Within PBE+D3(BJ), a sheet of TaMoS4 [Pm] (1 layer) is found to have a cleavage energy Ecl of 0.58 J m⁻².

Within HSE06@PBE, the (110) surface of K2ClBr [P4/mmm] (13.1 Å film) is found to have an electron affinity of 1.30 eV.

a (100)-oriented Mg4CdS5 surface [#119] (8.1 Å slab) was studied in PW91, where its ionisation energy equals 6.06 eV.

Within r2SCAN+D3(BJ)+SOC, a (001)-oriented B1 LuS surface (15.9 Å slab) is found to have a work function φ of 2.35 eV.

Within HSE03, RuSe2 [Pnnm] is found to have a calculated largest eigenvalue gap in the neighborhood of the Fermi level of 1.163 eV and a calculated energy of the lowest unoccupied state relative to the highest occupied state of 1.163 eV. In the lab, RuSe2 (pyrite, Pa-3) shows an optical gap of 1.0 eV (polycrystal).

Within DFT (LDA), a sheet of r-BN [#160] (layer count 2) (remark: doubtful) is found to have an ionisation energy of 5.98 eV.

Within DFT (LDA), MnS [#166] is found to have a maximum atom-resolved spin moment of 4.120 μB. Experimentally, MnS (α, Fm-3m) has an ordered moment of 5 μB (for Mn, 4.2 K).

a (0001)-oriented D019 Fe3Ga surface (4.1 Å slab) was studied in DFT (PBEsol), where its work function φ equals 4.92 eV.

Within r2SCANh, a neutral aluminum vacancy in ScAlN2 [#115] (periodic cell with 32 atoms) is found to have a calculated largest eigenvalue gap in the neighborhood of the Fermi level of 2.204 eV, a calculated energy of the lowest unoccupied state relative to the highest occupied state of 0.827 eV, a net μ_spin per cell of 3 μB and a maximum atom-resolved spin moment of 0.451 μB.

PdCoOSe [#160] was studied in MACE-MPA-0 (machine-learned potential) (remark: doubtful: it relaxed to a cell whose proportions differ from the given one's by over 8%), where its volume equals 15.3 Å³/atom.

K5Cl3Br2 [C2/m] was studied in PET-MAD-S 1.6 (machine-learned potential), where its bulk modulus B equals 17 GPa.

The (110) surface of YScN2 [P4/mmm] (9.4 Å film) was studied in SevenNet-0+D3(BJ) (machine-learned potential), where its surface energy γ equals 1.38 J m⁻².

AuAl [#11] was studied in PET-OMAD-S (machine-learned potential), where its volume equals 17.0 Å³/atom.

A neutral oxygen vacancy (next to 4 Mg and 2 Zn) in Mg2CdZnO4 [#123] (32-atom supercell, elemental reference states) was studied in DFT (PBE), where its defect formation enthalpy ΔHf equals 5.04 eV.

a (11-20)-oriented Ge5Si surface [#156] (d_slab = 8.1 Å, hydrogen termination) was studied in BLYP (remark: doubtful: it includes the strain energy of another functional's geometry), where its γ (relative to bulk and molecular H2) equals 0.238 J m⁻².

Within DFT (PBEsol), B2AsSb [#115] is found to have a volume of 15.7 Å³/atom.

A sheet of AsPS3 [#14] (layer number N = 1) was studied in PBE+D3(BJ), where its mean NN distance equals 2.170 Å, its thickness between the outermost atoms equals 2.739 Å, its unit-cell parameter a equals 4.304 Å and its b-axis lattice constant equals 11.79 Å.

Within PW91, a (110)-oriented α-Li2O surface (8.2 Å slab) is found to have an ionisation energy of 4.85 eV.

Within optB86b-vdW, a (001)-oriented Ir surface (15.3 Å slab) is found to have a calculated electronic band gap of 0.00 eV. Experiment gives bulk Ir (Fm-3m) a band gap of 0 eV (a metal, no gap).

a (100)-oriented In2O3 surface [#12] (17.4 Å slab) was studied in DFT (PBEsol), where its mean NN distance equals 2.090 Å, its geometric slab thickness excluding atomic radii equals 16.09 Å and its closest atom–atom distance equals 2.048 Å.

Within DFT (PBEsol), Al2S3 [R-3c] is found to have a volume of 17.1 Å³/atom.

TiSnSe4 [#31] was studied in rVV10, where its unit-cell parameter a equals 3.724 Å, its b-axis lattice constant equals 6.750 Å, its lattice parameter c equals 12.03 Å, its ρ equals 5.297 g cm⁻³, its mean NN distance equals 2.632 Å and its mean interlayer spacing ⟨d⟩ equals 6.017 Å.

Within DFT (PBE), scandium-site titanium (site 3 of 4) in YSc4InN6 [#8] (on 1 of 8 sublattice sites) (remark: doubtful: it includes the strain energy of another functional's geometry) is found to have a ΔE_sub of 0.81 eV.

A sheet of VOBr was studied in PBE+rVV10L+U, where its total magnetic moment per atom equals 0.67 μ_B/atom.

a (11-20)-oriented TaWMo surface [#156] (11.3 Å slab) was studied in DFT (PBE), where its electronic density of states near the Fermi level (within about 0.2 eV) equals 0.663 states/eV per atom.

Within DFT (PBEsol), a neutral As vacancy (next to 3 Al and 1 Ga) in GaAlNAs [P3m1] (32-atom cell) is found to have an electronic density of states near the Fermi level (within about 0.4 eV) of 0.163 states/eV per atom.

A neutral titanium vacancy in ZrTiN [#65] (periodic cell with 24 atoms) was studied in DFT (PBEsol), where its average outward displacement of the defect's nearest neighbors equals 0.062 Å and its displacement d_max of the most displaced host atom equals 0.155 Å.

Al6GaBAs8 [#156] was studied in DFT (PBEsol), where its ρ equals 4.028 g cm⁻³, its mean NN distance equals 2.380 Å, its unit-cell parameter a equals 3.925 Å, its lattice parameter c equals 26.02 Å, its avg. distance from Ga to its 4 NNs equals 2.431 Å and its avg. distance from B to its 4 NNs equals 2.291 Å.

The (010) surface of SnMgO2 [P21/m] (7.0 Å film) was studied in PBE+D3(BJ) (remark: doubtful: it includes the strain energy of another functional's geometry), where its surface energy γ equals 0.97 J m⁻².

a (001)-oriented SnS2 surface [#227] (5.3 Å slab) was studied in DFT (PBE), where its mean NN distance equals 2.494 Å, its geometric slab thickness excluding atomic radii equals 3.009 Å and its closest atom–atom distance equals 2.480 Å.

In2Ga3AlSb5As [#8] was studied in r2SCAN+D4 (remark: doubtful: it includes the strain energy of another functional's geometry), where its heat of formation equals -0.21 eV/atom.

a (11-20)-oriented CoNiSi4 surface [#166] (5.7 Å slab) was studied in DFT (LDA) (remark: doubtful), where its electronic density of states near the Fermi level (within about 0.2 eV) equals 0.562 states/eV per atom.